[r2SCAN] D022 NbPd3 (space group I4/mmm): lattice constant a = 3.901 Å, lattice constant c = 8.027 Å; vs measured: a = 3.895, c = 7.913 Å (diffraction)
[r2SCAN] tetragonal VNb₁₇Be₁₂ (space group P4/m, no. 83): lattice constant a = 6.476 Å, lattice constant c = 10.08 Å
[r2SCAN] Y2ScInN4 (space group R3m), Si substituting for In, 1 in 4: lattice constant a = 3.344 Å, lattice constant c = 32.66 Å, change in volume per atom = -0.440 %
[r²SCAN+D3(BJ)] AlSBr (space group C2/m), Mg substituting for Al, 1 in 12: lattice constant a = 13.93 Å, lattice constant b = 3.720 Å, lattice constant c = 6.756 Å, mean distance from the doped site to its 4 nearest neighbours = 2.462 Å, change in volume per atom = -0.057 %
[r2SCAN] tetragonal magnesium acetylide (space group P4₂/mnm, no. 136), gold on the magnesium site, 25% Au: lattice constant a = 3.820 Å, lattice constant c = 5.476 Å, mean distance from the doped site to its 2 nearest neighbours = 2.054 Å, change in volume per atom = 4.519 %
[r2SCAN] orthorhombic GaAu₆Mg₅ (space group Immm, no. 71): lattice constant a = 4.628 Å, lattice constant b = 6.436 Å, lattice constant c = 13.91 Å, density = 11.01 g/cm³, mean distance to the nearest neighbour = 2.790 Å, shortest distance between two atoms = 2.764 Å
[r²SCAN+D3(BJ)] Zr2TiSe3Te3 (space group P3m1), As substituting for Se (site 3 of 3), 1 in 12: lattice constant a = 3.811 Å, lattice constant c = 19.03 Å, mean distance from the doped site to its 3 nearest neighbours = 2.665 Å, change in volume per atom = -1.448 %
[r2SCAN] tetragonal GaAu₅Sr (space group I4̄m2, no. 119): lattice constant a = 7.229 Å, lattice constant c = 5.312 Å, density = 13.66 g/cm³, mean distance to the nearest neighbour = 2.811 Å, shortest distance between two atoms = 2.656 Å
[r2SCAN] Mg2Si (space group Fm-3m), In substituting for Mg, 1 in 16: lattice constant a = 6.340 Å, mean distance from the doped site to its 4 nearest neighbours = 2.766 Å, change in volume per atom = 0.565 %
[r2SCAN] Zr6GaBi (space group Pm-3): lattice constant a = 5.600 Å
[r2SCAN] cubic IrKCs₂H₆ (space group Fm3̄m, no. 225): lattice constant a = 8.847 Å
[r2SCAN] SrCaTe4 (space group P4/nbm): lattice constant a = 6.975 Å, lattice constant c = 8.248 Å
[PBEsol] tetragonal GaIn₇As₈ (space group I4̄m2, no. 119), zinc on the indium site (site 3 of 3), 1 in 14: lattice constant a = 8.490 Å, lattice constant c = 12.00 Å, mean distance from the doped site to its 4 nearest neighbours = 2.442 Å, change in volume per atom = -1.860 %
[r2SCAN] delafossite CoPtO₂, silicon on the cobalt site, 1 in 7: lattice constant a = 2.821 Å, lattice constant c = 17.81 Å, mean distance from the doped site to its 6 nearest neighbours = 1.796 Å, change in volume per atom = 0.036 %
[r2SCAN] rhombohedral Re₃TaS₄Te₄ (space group R3m, no. 160), indium on the tantalum site, 1 in 4: lattice constant a = 7.071 Å, lattice constant c = 19.06 Å, mean distance from the doped site to its 3 nearest neighbours = 2.627 Å, change in volume per atom = 2.627 %
[r2SCAN] triclinic VTi₂Ta₃C₆ (space group P1̄, no. 2), hafnium on the tantalum site (site 2 of 2), 1 in 6: lattice constant a = 3.111 Å, lattice constant b = 5.356 Å, lattice constant c = 8.197 Å, mean distance from the doped site to its 6 nearest neighbours = 2.236 Å, change in volume per atom = 0.919 %